{"formula": "ordered Ge0.25Si0.75C", "sg": "Cm", "xc": "DFT (PBEsol)", "mean atomic volume [Å³ per atom]": 11}
{"formula": "ordered W0.5Mo0.5N", "sg": "Pmm2", "case": "-1% biaxial strain in the (010) plane", "xc": "PET-OMAD-S (machine-learned potential)", "mean atomic volume [Å³ per atom]": 10}
{"formula": "Ti5Te2Se2", "sg": "C2/m", "case": "-1.2% biaxial strain in the (100) plane", "xc": "DFT (PBEsol)", "mean atomic volume [Å³ per atom]": 19}
{"formula": "Cr1 Nb1 O4", "sg": "I-4m2", "xc": "SevenNet-l3i5 (machine-learned potential)", "mean atomic volume [Å³ per atom]": 13}
{"formula": "CsCl-type TiFe", "case": "+2.4% biaxial strain in the (001) plane", "xc": "DFT (r2SCAN)", "mean atomic volume [Å³ per atom]": 13, "experiment": "unstrained TiFe (Pm-3m): volume 13.18 Å³/atom (diffraction)"}
{"formula": "FeSi-type CoSi", "xc": "WC", "mean atomic volume [Å³ per atom]": 11}
{"formula": "ordered Cd0.5Hg0.5S0.5Te0.5", "sg": "P3m1", "case": "+0.8% biaxial strain in the (0001) plane", "xc": "DFT (r2SCAN)", "mean atomic volume [Å³ per atom]": 31}
{"formula": "ZnSn3O4", "sg": "Pmm2", "case": "at 4.5 GPa", "xc": "r2SCAN+D3(BJ)", "mean atomic volume [Å³ per atom]": 15}